DFT results

Q: What does r²SCAN give for Bi7O5F11 [C2]?
A: The theoretical smallest valence-to-conduction band gap at the same k-point is 4.458 eV.
When it is measured, the band gap is 4.05 eV (UV-vis diffuse reflectance).

Task: estimate the HSE06 result for PbNa2GeO4 [I222].
Answer: theoretical smallest valence-to-conduction band gap at the same k-point 4.288 eV

Q: What does PBEsol give for BaYAlO4 [I4mm] (on the lattice of BaLaAlO4)?
A: The theoretical smallest valence-to-conduction band gap at the same k-point is 3.479 eV.

Task: estimate the r²SCAN result for In5AlAs2P4 [P1] (under biaxial strain of -0.5% in the (010) plane).
Answer: theoretical smallest valence-to-conduction band gap at the same k-point 1.181 eV